Calculated properties

## AgCuS [No. 62]
r2SCAN results
ΔE<sub>f</sub>: -0.18 eV/atom

## Hf<sub>3</sub>CuN [No. 63]
r2SCAN results
ΔE<sub>f</sub>: -0.97 eV/atom

## NbSe5 [Cmcm]
r²SCAN+rVV10, harmonic results
r2SCAN-calculated lowest optical vibrational frequency at Γ (minus sign for imaginary modes): 31 1/cm
r2SCAN wavenumber of the highest optical mode at Γ excluding the non-analytical term: 327 1/cm
lowest r2SCAN vibrational frequency among modes that double the unit cell (negative for an imaginary mode): -63 1/cm
max. imag. phonon freq. (r2SCAN, listed as negative, 0 if none): -63 1/cm
highest r2SCAN phonon frequency: 327 1/cm

## MgSiO<sub>3</sub> post-perovskite
r²SCAN+rVV10 results
mean atomic volume: 8.1 Å3/atom
measured: MgSiO3 (Pbca): volume 10.43 Å³/atom (diffraction)

## PrAlO3 [R-3c], neutral O vacancy
r²SCAN+rVV10 results
remark: 4f moments left out
vacancy-induced change in total magnetic moment: 0.00 μ_B

## Tm<sub>3</sub>RuZn<sub>2</sub> [No. 164]
r2SCAN results
theoretical density: 10.17 g cm⁻³
E<sub>hull</sub> (compound itself excluded from the hull): 5 meV/atom
D(E<sub>F</sub>): 0.45 per eV per atom

## Y<sub>6</sub>OsO<sub>12</sub> [No. 148]
r2SCAN results
mean atomic volume: 13.5 Å3/atom

## K<sub>3</sub>O(NO<sub>2</sub>) [No. 108], permittivity: HSE06
an optimally tuned hybrid with HSE06's permittivity results
computed E<sub>gap</sub>: 2.76 eV